Computed values

compound  symmetry  system  method  result  measured
Ta₅W₄Co  #123  -  r2SCAN  unit cell dimension a 3.205 Å; cell length c 15.86 Å; ρ 17.32 g/cc; mean NN distance 2.757 Å; average nearest-neighbor distance around Co (CN = 8) 2.707 Å  -
C11b Cr₂Al  -  substitutional vanadium impurity at the Al site, substituted fraction x = 1/9  r2SCAN  unit cell dimension a 2.918 Å; cell length c 8.674 Å; ⟨d⟩ from the doped site to its 14 NNs 2.691 Å; change in average atomic volume -0.288 %  -
Pd₃Al  #127  substitutional Zn impurity at the Al site, substituted fraction x = 1/8  r2SCAN  unit cell dimension a 5.353 Å; cell length c 4.071 Å; ⟨d⟩ from the doped site to its 8 NNs 2.619 Å; change in average atomic volume 0.057 %  -
Sr₃B₂O₆  #167  -  HSE06  unit cell dimension a 9.025 Å; cell length c 12.74 Å  a = 9.043, c = 12.566 Å (diffraction)
Co₂Pt₆Ni  #69  -  r2SCAN  unit cell dimension a 3.841 Å; unit-cell parameter b 11.34 Å; cell length c 11.54 Å; ρ 17.81 g/cc; mean NN distance 2.598 Å; minimum distance between any two atoms 2.590 Å  -
stannite-type Cu₂ZnGeSe₄  -  substitutional P impurity at the Se site, substituted fraction x = 1/16  r2SCAN  unit cell dimension a 5.545 Å; cell length c 11.22 Å; ⟨d⟩ from the doped site to its 4 NNs 2.265 Å; change in average atomic volume -0.954 %  -
Pb₂CdS₃  #71  -  r2SCAN  unit cell dimension a 4.058 Å; unit-cell parameter b 5.896 Å; cell length c 12.31 Å; ρ 7.026 g/cc; mean NN distance 2.806 Å; minimum distance between any two atoms 2.730 Å  -
cubic Cu₃N  -  substitutional Ag impurity at the Cu site, substituted fraction x = 1/24  r2SCAN  unit cell dimension a 3.812 Å; ⟨d⟩ from the doped site to its 2 NNs 2.064 Å; change in average atomic volume 1.806 %  -
Ba₂Ga₃Al₄Ge  #115  -  r2SCAN  unit cell dimension a 4.597 Å; cell length c 10.77 Å  -
KMgTlSiTe₄  #23  -  r2SCAN  unit cell dimension a 7.085 Å; unit-cell parameter b 8.554 Å; cell length c 8.638 Å  -
Mg2SiO4  Fd-3m  Pd substituting for Si, 1 in 8  r2SCAN  unit cell dimension a 8.133 Å; ⟨d⟩ from the doped site to its 4 NNs 1.974 Å; change in average atomic volume 2.671 %  -
MgZrIrCo  #216  -  r2SCAN  unit cell dimension a 6.279 Å  -
Al6As5Sb  Pmm2  -  r2SCAN  unit cell dimension a 4.073 Å; unit-cell parameter b 12.24 Å; cell length c 5.751 Å  -
HfZr2TiSe8  P3m1  Sc substituting for Zr (site 1 of 2), 1 in 8  r2SCAN+D3(BJ)  unit cell dimension a 3.723 Å; cell length c 24.28 Å; ⟨d⟩ from the doped site to its 6 NNs 2.673 Å; change in average atomic volume -1.095 %  -
Si6Ge5Sn  Pm  B substituting for Si (site 4 of 6), 1 in 24  r2SCAN  unit cell dimension a 6.852 Å; unit-cell parameter b 3.945 Å; cell length c 9.702 Å; ⟨d⟩ from the doped site to its 4 NNs 2.102 Å; change in average atomic volume -1.928 %  -
ScCuSe₂  #10  substitutional I impurity at the Se site (next to 2 Cu and 3 Sc), substituted fraction x = 1/16  PBEsol  unit cell dimension a 6.298 Å; unit-cell parameter b 3.864 Å; cell length c 6.640 Å; ⟨d⟩ from the doped site to its 5 NNs 3.042 Å; change in average atomic volume 0.934 %  -
Ti₂TaSb  #123  -  r2SCAN  unit cell dimension a 3.467 Å; cell length c 5.998 Å; ρ 9.179 g/cc; mean NN distance 2.867 Å; minimum distance between any two atoms 2.861 Å  -
CaYC₄  #129  -  r2SCAN  unit cell dimension a 3.747 Å; cell length c 12.59 Å; ρ 3.325 g/cc; mean NN distance 1.680 Å; average nearest-neighbor distance around Ca (CN = 10) 2.693 Å  -
hexagonal GaTe  -  substitutional Fe impurity at the Ga site, substituted fraction x = 1/16  rVV10  unit cell dimension a 4.171 Å; cell length c 16.71 Å; ⟨d⟩ from the doped site to its 4 NNs 2.552 Å; change in average atomic volume -0.646 %  -
BaAuSb  #194  -  r2SCAN  unit cell dimension a 4.800 Å; cell length c 9.418 Å  a = 4.746, c = 9.298 Å (diffraction)
Zr3Ti2Pt3  P63/mcm  -  r2SCAN  unit cell dimension a 8.117 Å; cell length c 5.155 Å  -
SnSi₃  #156  substitutional Sb impurity at the Si site (site 3 of 9), substituted fraction x = 1/27  r2SCAN  unit cell dimension a 4.052 Å; cell length c 20.12 Å; ⟨d⟩ from the doped site to its 4 NNs 2.719 Å; change in average atomic volume 1.464 %  -
ScZrCoGe₂  #12  substitutional Ti impurity at the Sc site, 25% Ti-doped  r2SCAN  unit cell dimension a 9.982 Å; unit-cell parameter b 3.936 Å; cell length c 9.498 Å; ⟨d⟩ from the doped site to its 12 NNs 2.870 Å; change in average atomic volume -1.554 %  -
Sr₃La₃ScSe₈  #166  -  r2SCAN  unit cell dimension a 8.568 Å; cell length c 21.55 Å  -